Calculations on Ge₇S₅SeTe [R3m] with r²SCAN yield a cell volume per atom of 22.5 Å³ per atom.
With LDA, we obtain for KO (potassium peroxide) [P6₃/mmc] a cell volume per atom of 16.1 Å³ per atom. In experiments on KO (Cmce), the volume is 19.10 Å³/atom (diffraction).
With LAK, we obtain for Sc3HfN4 [Cmmm] a density of states within about 0.2 eV of the Fermi energy of 0.137 states/eV per atom.
With r²SCAN, we obtain for zeta′-SnAu₅ (+1.5% (0001) biaxial strain) a lattice parameter a of 5.207 Å, a unit cell dimension c of 14.26 Å, a mass per unit volume of 16.42 g/cm^3, a nearest-neighbor distance averaged over all atoms of 2.921 Å, a shortest bond length from Au to its first coordination sphere of 2.914 Å and a longest Au–X distance (X = first-shell neighbor) of 3.036 Å. Measurements on unstrained SnAu5 (ζ', hcp, R32) find a density of 17.08 g/cm³. Measurements on unstrained SnAu5 (R32) find a = 5.092, c = 14.333 Å (diffraction).
With HSE06, we obtain for Hf3SnO8 [Cmmm] (remark: doubtful) a hole conductivity effective mass (directional harmonic mean) of 0.877 m₀.
Calculations on NaP₃O₈ [C2/m] (-2% axial strain in the [001] direction) with QSGW yield a theoretical direct gap E_g,dir of 9.793 eV.
Calculations on Pb₄Zn₂I₁₁Br [Pm] with r2SCAN+rVV10 (remark: without LO-TO splitting) yield a top zone-centre optical mode of 291 cm⁻¹.
With GGA-PBEsol, we obtain for MnYSb₂ [P4/nmm] a magnetic moment of 0.00 μB per atom.